Calculated properties

| compound | symmetry | system | experiment | method | remark | result |
|---|---|---|---|---|---|---|
| IPdTe | P4₂/mmc | Cu at the Pd position, on 1 of 8 sublattice sites | - | OFR2 | - | density of states within about 0.4 eV of the Fermi level 0.475 states/eV per atom |
| MgS₂Se₂Zn₃ | R3m | neutral S monovacancy (next to 4 Zn), periodic cell with 32 atoms | - | HSE | - | calculated widest gap near the Fermi level 2.397 eV; calculated gap between filled and empty levels 2.397 eV |
| CeSi2 | I41/amd | (110) surface, 7.1 Å film | bulk CeSi2 (I41/amd): band gap 0 eV (a metal, no gap) | HSE | - | calculated band gap 0.00 eV |
| MnCo3Ga4 | P4/mmm | - | - | r²SCAN | doubtful | shear modulus (Hill average) 65.53 GPa; Young's modulus (Hill average) 170.9 GPa; elastic constant C11 194.3 GPa; elastic constant C12 113.9 GPa; elastic constant C13 128.2 GPa; elastic constant C33 179.4 GPa |